{"compound": "C2 Hf1 Zr1", "space_group": "R3m, No. 160", "method": "MACE-MPA-0 (machine-learned potential)", "V/N [A^3/atom]": 16.1}
{"compound": "2H-WSSe", "space_group": "P63mc, No. 186", "method": "MACE-MPA-0+D3(BJ) (machine-learned potential)", "V/N [A^3/atom]": 19.5}
{"compound": "La3 Pb1", "space_group": "Pm-3m, No. 221", "method": "r2SCAN meta-GGA", "V/N [A^3/atom]": 32.8}
{"compound": "Nb1 O5 V1", "space_group": "Cm, No. 8", "method": "r2SCAN meta-GGA", "V/N [A^3/atom]": 13.1}
{"compound": "Cs2Sn2BrCl5", "space_group": "I4/mmm", "method": "r2SCAN meta-GGA", "V/N [A^3/atom]": 35.2}
{"compound": "Zn2Hg2S3Se", "space_group": "R3m", "method": "Stillinger-Weber (force field)", "V/N [A^3/atom]": 23.1}
{"compound": "Al7 Co1 Cu4 Ir4", "space_group": "Cmm2, No. 35", "system": "biaxial ε∥ = -2.25%, (100) plane", "method": "r2SCAN meta-GGA", "remark": "doubtful", "V/N [A^3/atom]": 12.9}
{"compound": "Al1 As1 In1 Sb1", "space_group": "Pmm2, No. 25", "system": "biaxial ε∥ = +1.2%, (001) plane", "method": "DFT (PBE)", "V/N [A^3/atom]": 29.8}
{"compound": "WS3", "space_group": "Pm-3m", "method": "DFT (PBEsol)", "V/N [A^3/atom]": 24.9}
{"compound": "Fe2B (diiron boride)", "space_group": "I4/mcm, No. 140", "system": "magnetic moments reversed on every other (001) plane", "method": "DFT-LDA", "V/N [A^3/atom]": 8.1, "experimental value": "Fe2B (I4/mcm): volume 9.24 Å³/atom (diffraction)"}
{"compound": "ZnMn2Se4", "space_group": "Fd-3m", "system": "-1.2% biaxial strain in the (001) plane", "method": "MACE-MPA-0 (machine-learned potential)", "V/N [A^3/atom]": 21.6}
{"compound": "Ga4 In1 P4 Sb1", "space_group": "R3m, No. 160", "method": "r2SCAN meta-GGA", "V/N [A^3/atom]": 23.0}
{"compound": "C1 Pb1 Si1 Sn1", "space_group": "Pmm2, No. 25", "method": "DFT (PBEsol)", "V/N [A^3/atom]": 22.2}
{"compound": "Cd2 S3 Zn1", "space_group": "I-4m2, No. 119", "system": "uniaxial strain ∥ [100]: +1%", "method": "DFT (PBEsol)", "V/N [A^3/atom]": 22.9}
{"compound": "O6 Si2 Zr1", "space_group": "C222, No. 21", "system": "biaxial ε∥ = +4.5%, (010) plane", "method": "rigid-ion Morse (force field)", "V/N [A^3/atom]": 18.1}
{"compound": "Al1 Ga1 N2", "space_group": "P3m1, No. 156", "method": "revPBE", "V/N [A^3/atom]": 11.6}
{"compound": "RuCoNiSi6", "space_group": "I4mm", "method": "DFT (PBEsol)", "V/N [A^3/atom]": 13.3}
{"compound": "B1 Ni4 Y1", "space_group": "P6/mmm, No. 191", "method": "DFT (PBEsol)", "V/N [A^3/atom]": 12.0}
{"compound": "CdMgTe2", "space_group": "P3m1", "method": "PET-OMat-S (machine-learned potential)", "V/N [A^3/atom]": 35.4}
{"compound": "NaCl-type terbium arsenide", "method": "DFT (PBEsol)", "V/N [A^3/atom]": 23.9, "experimental value": "volume 24.73 Å³/atom (diffraction)"}
{"compound": "Cu2V2O7 (copper pyrovanadate)", "space_group": "C2/m, No. 12", "method": "DFT (PBE)", "V/N [A^3/atom]": 15.6, "experimental value": "Cu2V2O7 (Fdd2): volume 12.71 Å³/atom (diffraction)"}
{"compound": "GaAs (gallium arsenide)", "space_group": "P63/mmc, No. 194", "system": "at 12 GPa", "method": "DFT (PBE)", "V/N [A^3/atom]": 17.8, "experimental value": "GaAs (F-43m) at ambient pressure: volume 22.59 Å³/atom (diffraction)"}
{"compound": "S (sulfur)", "space_group": "P3221, No. 154", "system": "at 1 GPa", "method": "PBE+D4", "V/N [A^3/atom]": 21.4, "experimental value": "S (Fddd) at ambient pressure: volume 25.76 Å³/atom (298 K, diffraction)"}
{"compound": "C1 Hf1 N1 Ti1", "space_group": "R3m, No. 160", "method": "WC", "V/N [A^3/atom]": 10.9}